copper germanium selenide (Cu2GeSe3) (Cmc21, orthorhombic)
functional: r²SCAN
ΔEf: -0.29 eV atom⁻¹
expt.: Cu2GeSe3 (Cc): formation enthalpy = -173.9 kJ/mol, or -0.3004 eV/atom (powder, 298 K, EMF with a solid Cu+ electrolyte)

RhCo6Pt (P-6m2, hexagonal)
functional: GGA-PBEsol
ΔEf: -0.03 eV atom⁻¹

Si4CSn3 (Pmm2), +2% biaxial strain in the (001) plane
functional: PET-MAD-S 1.6 (machine-learned potential)
total energy per atom referenced to zero strain: 6.155 meV/atom
mean biaxial stress (tension positive): 2.180 GPa

HfZrCuAgSn4 (Pmm2, orthorhombic)
functional: MACE-MPA-0 (machine-learned potential)
mean atomic volume: 20.9 Å3/atom

NiPd5In4 (C2/m)
functional: r²SCAN
mass per unit volume: 9.396 g/cc
avg. NN distance rNN: 2.666 Å
unit cell dimension a: 17.36 Å
unit-cell edge length b: 3.958 Å
unit cell dimension c: 5.472 Å
cell angle beta (conventional cell): 99.22 °

RbCuZnS2 (Cmme, orthorhombic)
functional: AM05
mean atomic volume: 23.2 Å3/atom

W2TiVO8 (Cmmm, orthorhombic)
functional: LDA+U
remark: not the ground state
net magnetic moment μ: 0.22 μB/atom

stannite-type Cu2HgSnS4, at 6 GPa
functional: GGA-PBEsol
reflectance at 589 nm: 28.78 %
n(589 nm): 2.946
extinction coefficient at 589 nm: 0.988
n(193 nm): 2.134
extinction coefficient at 193 nm: 1.915

AuZnInSe3 (Cm, monoclinic)
functional: GGA-PBEsol
mass per unit volume: 6.672 g/cc
avg. NN distance rNN: 2.486 Å
unit cell dimension a: 13.74 Å
unit-cell edge length b: 4.173 Å
unit cell dimension c: 5.902 Å
cell angle beta (conventional cell): 115.4 °

AlB2N2Sb (Imm2, orthorhombic)
functional: r²SCAN
average DOS within approximately ±0.2 eV of the Fermi level: 0.174 states/eV per atom

Y3GaO6 (Cmc21, orthorhombic), at 5 GPa
functional: GGA-PBEsol
remark: doubtful
hole conductivity effective mass (directional harmonic mean): 1.807 m_0

FePd6Cu (P4/mmm)
functional: PET-OMat-S (machine-learned potential)
ΔEf: -0.10 eV atom⁻¹

NpAl3 (Pm-3m, cubic), +4.5% uniaxial strain along [110], other dimensions held
functional: GGA-PBEsol
remark: not the ground state
net magnetic moment μ: 0.98 μB/atom

La2Se2HF (P-6m2, hexagonal)
functional: LDA
ΘD (elastic): 350.8 K

Ni2Ge3Si (Aem2), at 3 GPa
functional: v2-sregTM
average DOS within approximately ±0.4 eV of the Fermi level: 0.351 states/eV per atom

FePt2Mn6 (C2/m, monoclinic), on the lattice of FePt2Ni6
functional: r²SCAN
average DOS within approximately ±0.2 eV of the Fermi level: 1.015 states/eV per atom
DOS spin polarization near EF: 45.13 %
maximum atom-resolved spin moment: 3.309 μ_B

disilver dimolybdate (Ag2Mo2O7) (P-1, triclinic), +1% biaxial strain in the (100) plane
functional: PET-MAD-S 1.6 (machine-learned potential)
total energy per atom referenced to zero strain: 0.559 meV/atom
mean biaxial stress (tension positive): 0.685 GPa

Sr2CoBiO6 (I4/m)
functional: GGA-PBEsol
net magnetic moment μ: 0.14 μB/atom

Sr2Pt4AgAs3 (P-4m2, tetragonal)
functional: r²SCAN
remark: doubtful
average DOS within approximately ±0.2 eV of the Fermi level: 0.419 states/eV per atom

copper monoxide (CuO) (P42/mmc, tetragonal), +1.5% shear strain between [001] and [100]
functional: r²SCAN
avg. NN distance rNN: 1.935 Å
shortest center-to-vertex distance in the O coordination polyhedron: 1.935 Å
maximum first-shell bond length around oxygen: 1.938 Å

wolframite nickel tungsten oxide, +1% biaxial strain in the (010) plane
functional: r²SCAN
strong optical absorption onset E_onset at 10 μm⁻¹: 3.021 eV
reflectance at 589 nm: 22.96 %
n(589 nm): 2.838
extinction coefficient at 589 nm: 0.067
n(193 nm): 1.677
extinction coefficient at 193 nm: 1.226

titanium monosilicide (TiSi) (Cmmm, orthorhombic)
functional: WC
average DOS within approximately ±0.2 eV of the Fermi level: 0.550 states/eV per atom
mean Fermi velocity ⟨vF⟩: 4.267 10⁵ m/s

Ga2AlAs2P (P3m1, trigonal)
functional: r²SCAN
mean atomic volume: 21.9 Å3/atom

Ta5Cr4 (I4/mmm, tetragonal)
functional: SevenNet-0 (machine-learned potential)
lowest zone-center optical phonon frequency (negative if imaginary): 56.12 cm^-1